Computed values

| compound | space group | system | functional | mean atomic volume [Å³ per atom] | lab value |
|---|---|---|---|---|---|
| CsVOBrCl$_{3}$ | #1 | -2% biaxial strain in the (100) plane | r2SCAN | 29 | - |
| Cd$_{2}$PtAg | #123 | - | HSE06 | 18 | - |
| GaB$_{2}$ | #191 | - | LDA | 9 | - |
| RaInO$_{6}$I | #149 | - | PET-MAD-S 1.6 (machine-learned potential) | 17 | - |
| A15 Nb$_{3}$In | - | at 12 GPa | HISS | 17 | Nb3In (Pm-3n) at ambient pressure: volume 18.64 Å³/atom (diffraction) |
| AgInGeO$_{4}$ | #82 | - | PBEsol | 16 | - |
| Cs2BaH4 | I4/mmm | - | PBEsol | 29 | - |
| InAl3Sb4 | Pmm2 | - | r2SCAN | 31 | - |
| Cu$_{2}$HgGeSTe$_{2}$Se | #8 | - | HSE06 | 25 | - |
| In4SbN3 | Pm-3m | - | PET-OMAD-S (machine-learned potential) | 17 | - |
| Ni$_{2}$CuAl | #139 | - | MACE-MPA-0 (machine-learned potential) | 12 | - |
| TaNbZn$_{2}$ | #123 | - | LDA | 15 | - |
| Mg$_{3}$TaN$_{3}$ | #63 | +2% biaxial strain in the (100) plane | r2SCAN | 13 | - |
| ZrSeS | #8 | - | SevenNet-0+D3(BJ) (machine-learned potential) | 23 | - |
| Sr$_{2}$Ni$_{2}$In$_{5}$Sn | #5 | - | HSEsol | 24 | - |
| Sc2Sn | I4/mmm | - | PBEsol | 22 | - |
| V$_{5}$Cu | #10 | - | PET-MAD-S 1.6 (machine-learned potential) | 13 | - |
| Al$_{4}$P$_{2}$AsSb | #160 | - | PET-OMAD-S (machine-learned potential) | 23 | - |
| Sc2ZnAl | Fm-3m | - | rVV10 | 19 | - |
| Y2In2GaN5 | R-3m | - | r2SCAN+SOC | 13 | - |
| Sr$_{2}$MnZnO$_{2}$Se$_{2}$ | #8 | - | HSE06 | 21 | - |
| Ge11C5 | P3m1 | - | PET-MAD-S 1.6 (machine-learned potential) | 17 | - |
| AgHg2InSe4 | I-42m | - | SOGGA | 28 | - |
| SnPbSi6 | P-42m | - | PET-OMAD-S (machine-learned potential) | 24 | - |
| KRhF6 | R-3 | at 10 GPa | r2SCAN | 11 | - |
| CaPbS$_{2}$ | #166 | - | WC | 24 | - |
| TiTa$_{2}$Nb$_{3}$C$_{3}$ | #146 | - | r2SCAN | 14 | - |
| NiAl | #191 | - | MACE-MPA-0 (machine-learned potential) | 14 | NiAl (Pm-3m): volume 11.96 Å³/atom (diffraction) |
| Nb$_{2}$RuCo | #123 | - | HSE06 | 15 | - |
| HfZr$_{3}$CN$_{3}$ | #156 | - | r2SCAN+SOC | 12 | - |
| Hf$_{2}$NbV$_{5}$S$_{12}$ | #1 | +3.6% biaxial strain in the (001) plane | MACE-MPA-0 (machine-learned potential) | 21 | - |
| Fe$_{3}$Co$_{4}$Ge | #123 | at 4 GPa | PBEsol | 11 | - |